Relaxed structures from a DFT study of Pb on W's site in WS2 (P63/mmc)

They can include metastable forms and reference structures, such as a clean host or a free molecule. Learned potentials proposed many of the starting structures, and made any amorphous part.

A periodic cell (PbS36W17), relaxed in DD-RSH-CAM:
54
Lattice="9.5115 0 0 4.7557 8.2372 0 0 0 12.4942" pbc="T T T"
S 1.753 0.773 1.519
S 7.759 0.813 1.536
S 4.742 0.906 1.541
S 9.478 3.876 1.522
S 7.971 6.43 1.508
S 11.072 6.406 1.532
S 3.186 3.674 1.581
S 6.356 3.657 1.578
S 4.757 6.433 1.579
W 3.241 1.833 3.119
W 6.241 1.813 3.12
Pb 9.567 1.867 3.117
W 4.777 4.595 3.12
W 11.13 4.648 3.12
W 7.891 4.705 3.12
W 6.442 7.223 3.119
W 12.602 7.239 3.119
W 9.506 7.317 3.12
S 1.751 0.773 4.718
S 7.76 0.813 4.702
S 4.743 0.905 4.698
S 3.186 3.674 4.659
S 6.356 3.656 4.661
S 9.479 3.874 4.717
S 4.758 6.433 4.66
S 7.97 6.43 4.731
S 11.073 6.405 4.707
S 3.169 1.83 7.819
S 6.339 1.829 7.818
S 9.51 1.829 7.817
S 4.754 4.575 7.817
S 7.923 4.575 7.819
S 11.096 4.574 7.818
S 6.339 7.32 7.82
S 9.511 7.323 7.82
S 12.68 7.321 7.818
W 1.589 0.919 9.369
W 4.759 0.921 9.368
W 7.93 0.919 9.368
W 3.174 3.665 9.368
W 6.344 3.664 9.368
W 9.515 3.665 9.367
W 4.759 6.41 9.368
W 7.93 6.411 9.368
W 11.101 6.41 9.368
S 3.169 1.83 10.919
S 6.339 1.829 10.919
S 9.51 1.83 10.919
S 4.754 4.575 10.919
S 7.924 4.575 10.916
S 11.096 4.575 10.917
S 6.339 7.32 10.917
S 9.512 7.322 10.916
S 12.68 7.321 10.918

A periodic cell (PbS36W17, charge -2), relaxed in DD-RSH-CAM:
54
Lattice="9.5115 0 0 4.7557 8.2372 0 0 0 12.4942" pbc="T T T"
S 1.767 0.775 1.519
S 4.786 0.888 1.52
S 9.495 3.863 1.524
S 11.106 6.425 1.528
S 7.83 0.845 1.568
S 3.164 3.64 1.597
S 6.353 3.662 1.593
S 4.777 6.383 1.593
S 7.969 6.419 1.558
W 3.286 1.778 3.13
W 6.253 1.802 3.129
Pb 9.616 1.865 3.134
W 4.758 4.555 3.129
W 7.91 4.655 3.128
W 11.123 4.67 3.128
W 6.41 7.237 3.131
W 12.641 7.234 3.13
W 9.538 7.322 3.129
S 1.772 0.771 4.744
S 7.829 0.841 4.693
S 4.787 0.887 4.738
S 3.163 3.641 4.661
S 6.354 3.662 4.662
S 9.495 3.863 4.735
S 4.777 6.382 4.667
S 7.97 6.418 4.7
S 11.105 6.424 4.729
S 3.169 1.829 7.822
S 6.34 1.829 7.822
S 9.509 1.831 7.821
S 4.753 4.575 7.82
S 7.923 4.575 7.823
S 11.094 4.575 7.822
S 6.337 7.32 7.823
S 9.509 7.322 7.823
S 12.68 7.323 7.821
W 1.588 0.918 9.374
W 4.759 0.919 9.375
W 7.93 0.919 9.374
W 3.173 3.664 9.375
W 6.342 3.663 9.375
W 9.514 3.666 9.375
W 4.757 6.409 9.374
W 7.928 6.41 9.375
W 11.1 6.411 9.374
S 3.168 1.829 10.928
S 6.34 1.829 10.929
S 9.51 1.83 10.928
S 4.753 4.575 10.929
S 7.922 4.575 10.926
S 11.095 4.577 10.927
S 6.337 7.321 10.926
S 9.51 7.321 10.926
S 12.68 7.323 10.927

A periodic cell (PbS36W17, charge -3, net moment 1 μB), relaxed in DD-RSH-CAM with forces of up to 0.15 eV/Å left:
54
Lattice="9.5115 0 0 4.7557 8.2372 0 0 0 12.4942" pbc="T T T"
S 1.791 0.779 1.478
S 7.755 0.799 1.482
S 4.779 0.887 1.514
S 9.513 3.891 1.476
S 11.098 6.424 1.523
S 3.158 3.638 1.589
S 6.355 3.656 1.584
S 4.773 6.393 1.589
S 7.96 6.414 1.552
W 3.281 1.772 3.12
W 6.253 1.796 3.115
Pb 9.547 1.837 3.101
W 4.755 4.556 3.119
W 7.927 4.649 3.116
W 11.112 4.671 3.117
W 12.629 7.239 3.12
W 6.414 7.257 3.121
W 9.536 7.324 3.12
S 3.157 3.639 4.649
S 6.358 3.656 4.647
S 7.767 0.802 4.744
S 4.783 0.886 4.724
S 9.513 3.874 4.748
S 4.772 6.391 4.654
S 7.96 6.411 4.687
S 11.098 6.419 4.716
S 1.785 0.782 4.752
S 3.172 1.831 7.82
S 6.341 1.829 7.819
S 9.511 1.834 7.817
S 4.757 4.578 7.814
S 7.924 4.576 7.822
S 11.097 4.577 7.82
S 6.337 7.32 7.822
S 9.512 7.324 7.819
S 12.682 7.326 7.817
W 1.588 0.918 9.371
W 4.758 0.919 9.374
W 7.93 0.919 9.372
W 3.176 3.665 9.372
W 6.34 3.661 9.371
W 9.514 3.665 9.374
W 4.754 6.409 9.373
W 7.928 6.411 9.372
W 11.1 6.411 9.371
S 3.17 1.832 10.926
S 6.343 1.829 10.929
S 9.513 1.831 10.927
S 4.758 4.577 10.93
S 7.921 4.576 10.922
S 11.099 4.579 10.924
S 6.339 7.322 10.923
S 9.513 7.323 10.926
S 12.681 7.324 10.925

A periodic cell (PbS36W17, charge -4), relaxed in DD-RSH-CAM:
54
Lattice="9.5115 0 0 4.7557 8.2372 0 0 0 12.4942" pbc="T T T"
S 7.696 0.783 1.432
S 1.792 0.805 1.482
S 4.768 0.901 1.518
S 9.52 3.908 1.481
S 11.09 6.438 1.528
S 3.152 3.654 1.587
S 6.353 3.668 1.591
S 4.765 6.412 1.596
S 7.95 6.426 1.554
W 3.269 1.787 3.122
W 6.249 1.804 3.116
Pb 9.475 1.812 3.121
W 4.742 4.566 3.12
W 7.926 4.656 3.117
W 11.103 4.681 3.117
W 6.404 7.279 3.122
W 9.524 7.335 3.119
W 12.618 7.259 3.123
S 6.355 3.667 4.643
S 4.766 6.41 4.649
S 4.775 0.899 4.72
S 3.152 3.654 4.652
S 7.95 6.426 4.684
S 11.089 6.43 4.711
S 1.8 0.8 4.762
S 7.698 0.781 4.807
S 9.519 3.903 4.755
S 3.168 1.83 7.81
S 6.342 1.831 7.808
S 9.505 1.831 7.811
S 4.757 4.581 7.805
S 7.925 4.579 7.817
S 11.097 4.572 7.812
S 6.337 7.314 7.812
S 9.518 7.329 7.818
S 12.687 7.328 7.809
W 1.585 0.917 9.366
W 4.76 0.936 9.371
W 7.926 0.915 9.368
W 3.175 3.661 9.367
W 6.343 3.66 9.362
W 9.516 3.661 9.371
W 4.756 6.412 9.373
W 7.933 6.416 9.368
W 11.116 6.406 9.364
S 3.165 1.83 10.927
S 6.348 1.833 10.927
S 9.51 1.824 10.925
S 4.762 4.575 10.93
S 7.918 4.577 10.919
S 11.099 4.576 10.923
S 6.34 7.321 10.922
S 9.52 7.327 10.918
S 12.684 7.322 10.928

A periodic cell (PbS36W17, net moment 2 μB), relaxed in DD-RSH-CAM with forces of up to 0.10 eV/Å left:
54
Lattice="9.5115 0 0 4.7557 8.2372 0 0 0 12.4942" pbc="T T T"
S 1.76 0.8 1.52
S 7.774 0.827 1.535
S 4.768 0.891 1.514
S 9.499 3.879 1.518
S 7.955 6.429 1.52
S 11.079 6.437 1.516
S 3.143 3.647 1.599
S 6.348 3.662 1.587
S 4.758 6.408 1.584
W 3.286 1.775 3.12
W 6.236 1.8 3.12
Pb 9.542 1.856 3.117
W 4.752 4.574 3.12
W 7.892 4.69 3.119
W 11.107 4.706 3.119
W 6.414 7.236 3.119
W 12.61 7.245 3.12
W 9.52 7.331 3.12
S 3.143 3.647 4.641
S 1.76 0.798 4.718
S 7.777 0.827 4.703
S 4.769 0.889 4.726
S 6.349 3.662 4.651
S 9.499 3.879 4.72
S 4.759 6.408 4.655
S 7.955 6.428 4.719
S 11.08 6.435 4.723
S 3.171 1.83 7.821
S 6.341 1.83 7.821
S 9.511 1.831 7.818
S 4.755 4.575 7.818
S 7.924 4.575 7.821
S 11.097 4.575 7.82
S 6.339 7.321 7.822
S 9.511 7.323 7.822
S 12.682 7.322 7.82
W 1.588 0.919 9.368
W 4.759 0.919 9.368
W 7.93 0.919 9.368
W 3.173 3.664 9.368
W 6.342 3.664 9.368
W 9.514 3.664 9.368
W 4.758 6.408 9.367
W 7.928 6.409 9.368
W 11.101 6.41 9.367
S 3.17 1.831 10.916
S 6.341 1.83 10.916
S 9.511 1.831 10.918
S 4.754 4.575 10.918
S 7.925 4.575 10.914
S 11.097 4.577 10.915
S 6.339 7.321 10.915
S 9.512 7.321 10.914
S 12.682 7.322 10.915

A periodic cell (PbS36W17, charge -2, net moment 2 μB), relaxed in DD-RSH-CAM with forces of up to 0.11 eV/Å left:
54
Lattice="9.5115 0 0 4.7557 8.2372 0 0 0 12.4942" pbc="T T T"
S 1.777 0.784 1.479
S 7.729 0.8 1.48
S 4.754 0.905 1.537
S 9.495 3.895 1.482
S 7.956 6.426 1.54
S 11.082 6.417 1.537
S 3.166 3.661 1.586
S 6.353 3.663 1.586
S 4.761 6.422 1.589
W 3.245 1.81 3.12
W 6.252 1.81 3.119
Pb 9.538 1.849 3.117
W 4.761 4.582 3.119
W 7.917 4.674 3.119
W 11.112 4.654 3.119
W 6.423 7.264 3.12
W 9.516 7.326 3.12
W 12.613 7.257 3.12
S 4.756 0.904 4.702
S 3.166 3.662 4.653
S 6.355 3.663 4.651
S 4.761 6.421 4.652
S 7.957 6.425 4.7
S 11.083 6.415 4.702
S 1.778 0.783 4.759
S 7.731 0.8 4.758
S 9.495 3.891 4.756
S 3.171 1.831 7.819
S 6.341 1.83 7.817
S 9.511 1.831 7.815
S 4.756 4.577 7.814
S 7.925 4.576 7.819
S 11.097 4.576 7.817
S 6.339 7.321 7.819
S 9.511 7.324 7.818
S 12.682 7.323 7.817
W 1.588 0.918 9.368
W 4.758 0.92 9.369
W 7.929 0.918 9.368
W 3.174 3.664 9.368
W 6.341 3.663 9.367
W 9.514 3.664 9.368
W 4.757 6.408 9.368
W 7.928 6.409 9.368
W 11.101 6.409 9.367
S 3.17 1.831 10.919
S 6.342 1.83 10.92
S 9.512 1.83 10.921
S 4.756 4.576 10.922
S 7.923 4.575 10.917
S 11.098 4.577 10.917
S 6.34 7.321 10.917
S 9.512 7.321 10.918
S 12.682 7.322 10.918

A periodic cell (PbS36W17, charge -2), relaxed in DD-RSH-CAM:
54
Lattice="9.5115 0 0 4.7557 8.2372 0 0 0 12.4942" pbc="T T T"
S 1.739 0.804 1.521
S 7.798 0.841 1.541
S 4.77 0.9 1.512
S 9.494 3.861 1.517
S 7.951 6.427 1.548
S 11.088 6.434 1.519
S 3.152 3.653 1.589
S 6.337 3.674 1.581
S 4.763 6.395 1.583
W 3.27 1.79 3.121
W 6.239 1.817 3.119
Pb 9.55 1.86 3.119
W 4.743 4.567 3.12
W 7.896 4.659 3.118
W 11.108 4.681 3.119
W 12.625 7.242 3.121
W 6.393 7.252 3.122
W 9.523 7.333 3.12
S 1.74 0.803 4.72
S 7.8 0.839 4.699
S 4.771 0.899 4.728
S 3.151 3.654 4.651
S 6.339 3.673 4.655
S 9.494 3.857 4.72
S 4.762 6.394 4.66
S 7.952 6.426 4.691
S 11.088 6.433 4.721
S 3.17 1.829 7.816
S 6.341 1.829 7.816
S 9.511 1.831 7.815
S 4.755 4.575 7.813
S 7.924 4.575 7.817
S 11.096 4.575 7.816
S 6.339 7.32 7.817
S 9.511 7.322 7.817
S 12.681 7.323 7.814
W 1.589 0.918 9.367
W 4.76 0.919 9.368
W 7.93 0.919 9.368
W 3.174 3.664 9.368
W 6.343 3.664 9.368
W 9.515 3.665 9.368
W 4.758 6.409 9.367
W 7.929 6.41 9.368
W 11.101 6.411 9.367
S 3.169 1.83 10.92
S 6.341 1.829 10.921
S 9.511 1.83 10.92
S 4.754 4.575 10.922
S 7.923 4.575 10.918
S 11.096 4.577 10.919
S 6.339 7.321 10.919
S 9.511 7.321 10.918
S 12.681 7.323 10.919

A periodic cell (PbS36W17, charge -1, net moment 3 μB), relaxed in DD-RSH-CAM:
54
Lattice="9.5115 0 0 4.7557 8.2372 0 0 0 12.4942" pbc="T T T"
S 1.789 0.786 1.486
S 7.725 0.801 1.489
S 4.761 0.892 1.523
S 9.5 3.912 1.486
S 7.946 6.426 1.531
S 11.075 6.434 1.526
S 3.138 3.647 1.596
S 6.347 3.661 1.589
S 4.754 6.411 1.587
W 3.261 1.773 3.121
W 6.241 1.799 3.12
Pb 9.517 1.839 3.127
W 4.743 4.57 3.12
W 7.898 4.676 3.12
W 11.09 4.688 3.12
W 6.404 7.249 3.12
W 9.512 7.329 3.12
W 12.608 7.253 3.121
S 3.138 3.647 4.644
S 4.762 0.89 4.718
S 6.347 3.66 4.65
S 4.755 6.41 4.654
S 7.947 6.425 4.709
S 11.075 6.432 4.714
S 1.793 0.782 4.758
S 7.722 0.798 4.755
S 9.5 3.916 4.758
S 3.171 1.831 7.818
S 6.34 1.831 7.817
S 9.511 1.831 7.815
S 4.755 4.576 7.815
S 7.924 4.576 7.818
S 11.097 4.576 7.817
S 6.339 7.321 7.818
S 9.511 7.324 7.819
S 12.683 7.323 7.816
W 1.59 0.92 9.368
W 4.761 0.921 9.368
W 7.932 0.921 9.367
W 3.176 3.666 9.368
W 6.344 3.665 9.367
W 9.516 3.666 9.367
W 4.76 6.41 9.368
W 7.93 6.411 9.367
W 11.103 6.411 9.367
S 3.17 1.831 10.918
S 6.342 1.831 10.919
S 9.512 1.831 10.92
S 4.755 4.575 10.92
S 7.924 4.575 10.916
S 11.098 4.577 10.917
S 6.339 7.321 10.917
S 9.512 7.321 10.916
S 12.682 7.322 10.917

A periodic cell (PbS36W17, charge -1, net moment 1 μB), relaxed in DD-RSH-CAM:
54
Lattice="9.5115 0 0 4.7557 8.2372 0 0 0 12.4942" pbc="T T T"
S 1.737 0.804 1.526
S 7.762 0.821 1.536
S 4.75 0.899 1.53
S 9.49 3.854 1.526
S 7.952 6.425 1.527
S 11.073 6.417 1.53
S 3.166 3.664 1.585
S 6.342 3.665 1.582
S 4.755 6.414 1.584
W 3.249 1.813 3.121
W 6.233 1.813 3.12
Pb 9.532 1.851 3.124
W 4.753 4.579 3.12
W 7.892 4.679 3.12
W 11.116 4.659 3.12
W 6.415 7.243 3.121
W 12.605 7.241 3.12
W 9.504 7.32 3.12
S 1.739 0.801 4.717
S 7.761 0.818 4.707
S 4.75 0.898 4.711
S 3.166 3.663 4.656
S 6.343 3.665 4.658
S 9.491 3.855 4.717
S 4.756 6.413 4.658
S 7.953 6.425 4.714
S 11.073 6.416 4.71
S 3.17 1.83 7.818
S 6.341 1.83 7.817
S 9.511 1.831 7.816
S 4.755 4.576 7.816
S 7.925 4.576 7.819
S 11.096 4.576 7.817
S 6.339 7.321 7.819
S 9.512 7.324 7.819
S 12.682 7.323 7.817
W 1.589 0.92 9.368
W 4.76 0.921 9.368
W 7.931 0.92 9.367
W 3.175 3.665 9.368
W 6.344 3.665 9.368
W 9.516 3.665 9.367
W 4.759 6.41 9.367
W 7.93 6.411 9.368
W 11.102 6.411 9.367
S 3.17 1.83 10.918
S 6.341 1.83 10.919
S 9.511 1.831 10.919
S 4.755 4.576 10.919
S 7.925 4.576 10.916
S 11.097 4.576 10.917
S 6.34 7.322 10.917
S 9.512 7.322 10.916
S 12.682 7.323 10.918
